{"compound": "FeCO3", "space_group": "R-3c", "system": "at 5 GPa", "method": "PBE", "DOS within ~0.2 eV of E_F [states/eV per atom]": 0.813, "spin polarization around the Fermi energy [%]": -100, "largest local spin magnetic moment μ_spin [Bohr magnetons]": 3.495, "experiment": "FeCO3 (calcite type, R-3c) at ambient pressure: ordered moment = 5 μB (for Fe, neutron diffraction)"}
{"compound": "TaVS5", "space_group": "I4mm", "method": "AM05", "remark": "doubtful: it includes the strain energy of another functional's geometry", "E_f [eV atom⁻¹]": -0.42}
{"compound": "ordered AlP0.5As0.5", "space_group": "#160", "system": "-1.5% isotropic strain within the (0001) plane", "method": "PET-OMat-S (machine-learned potential)", "volume per atom [Å3/atom]": 21.7}
{"compound": "TaSi4C3Ge2", "space_group": "P3m1", "method": "optB86b-vdW", "remark": "doubtful: it includes the strain energy of another functional's geometry", "E_f [eV atom⁻¹]": 0.09}
{"compound": "RbO3Cl", "space_group": "#160", "method": "GW (G0W0@PBE)", "computed minimum direct band gap [eV]": 8.778}
{"compound": "ZrNbN2", "space_group": "#141", "system": "+3% isotropic strain within the (001) plane", "method": "optB88-vdW", "Fermi-level density of states [states/eV per atom]": 0.463}
{"compound": "Ba2Ag2CSe", "space_group": "#187", "method": "PBEsol", "remark": "doubtful", "DOS within ~0.2 eV of E_F [states/eV per atom]": 0.096}
{"compound": "Sn4SSe2Te", "space_group": "Pmm2", "method": "WC", "computed band gap [eV]": 0.00}
{"compound": "barium ferroniobate", "space_group": "#123", "method": "PBE", "unit-cell parameter a [angstrom]": 4.040, "c-axis lattice parameter [angstrom]": 8.472, "mass density [g/cm3]": 6.238, "average distance from each atom to its closest neighbor [angstrom]": 2.163, "shortest Nb nearest-neighbour distance [angstrom]": 1.972, "longest Nb bond length in the first coordination shell [angstrom]": 2.020}
{"compound": "Li2TiSiO5", "space_group": "P4/nmm", "system": "+0.75% biaxial strain in the (001) plane", "method": "PBEsol", "lowest zone-centre optic mode frequency (negative when imaginary) [cm^-1]": -25.13, "mean clamped-ion dielectric constant": 3.618, "polarization-averaged long-wavelength refractive index": 1.902, "optical birefringence (extraordinary minus ordinary)": -0.060}
{"compound": "omega-zirconium", "space_group": "#191", "method": "PBE", "remark": "without LO-TO splitting", "highest phonon wavenumber at q = 0 (without LO–TO splitting) [cm^-1]": 145}
{"compound": "Sb2Se2Te", "system": "2D slab, biaxial strain ε_∥ = +0.75%", "method": "r2SCAN", "remark": "doubtful: it includes the strain energy of another functional's geometry", "E_strained − E_unstrained [meV atom⁻¹]": -1.836}
{"compound": "SnO", "system": "sheet", "method": "WC", "ionization potential (IP) [eV]": 5.18}
{"compound": "Pt2InP", "space_group": "#31", "system": "+1% uniaxial strain parallel to [001]", "method": "PBEsol", "longest P bond length in the first coordination shell [angstrom]": 2.670, "strain averaged over the two transverse directions [%]": -0.409}
{"compound": "thenardite (disodium sulfate)", "space_group": "#70", "system": "+3% isotropic strain within the (001) plane", "method": "r2SCAN", "volume per atom [Å3/atom]": 13.0, "experiment": "unstrained Na2SO4 (Fddd): volume = 12.67 Å³/atom (diffraction)"}
{"compound": "Mg2H2SiO5", "space_group": "#44", "method": "MACE-MPA-0 (machine-learned potential)", "volume per atom [Å3/atom]": 12.0}